{"compound": "CuPt-ordered AlGaAs2(11-20)", "system": "8.1 Å film", "method": "PBE", "theoretical minimum direct energy gap [eV]": 1.410}
{"compound": "orthorhombic TiO2(010)", "space_group": "Pnma", "system": "7.5 Å film", "expt.": "bulk TiO2 (anatase, I41/amd): smallest direct gap = 3.5 eV", "method": "PBEsol", "theoretical minimum direct energy gap [eV]": 3.215}
{"compound": "zinc blende ZnTe(110)", "system": "6.4 Å film", "expt.": "bulk ZnTe (F-43m): band gap = 2.39 eV (2 K)", "method": "HSE06", "theoretical minimum direct energy gap [eV]": 2.693}
{"compound": "ZrSiO4", "system": "film, in (001) orientation,, about 13 Å thick", "method": "PBE", "theoretical minimum direct energy gap [eV]": 4.155}
{"compound": "Mg3P2", "space_group": "P-3m1", "system": "(11-20) surface, 12.4 Å film", "expt.": "bulk Mg3P2 (Ia-3): band gap = 1.6 eV (approximate value)", "method": "PBE0@PBE", "theoretical minimum direct energy gap [eV]": 2.268}
{"compound": "In4P3As", "space_group": "Cm", "system": "(010) surface, 4.2 Å film", "method": "HSE06@PBE", "theoretical minimum direct energy gap [eV]": 2.619}
{"compound": "trigonal GeSi2(11-20)", "space_group": "P3m1", "system": "5.9 Å film, hydrogen-capped", "method": "HSE06@PBE", "theoretical minimum direct energy gap [eV]": 2.157}
{"compound": "CdBiS2Br", "space_group": "C2/m", "method": "HSE06@PBE", "theoretical minimum direct energy gap [eV]": 2.565}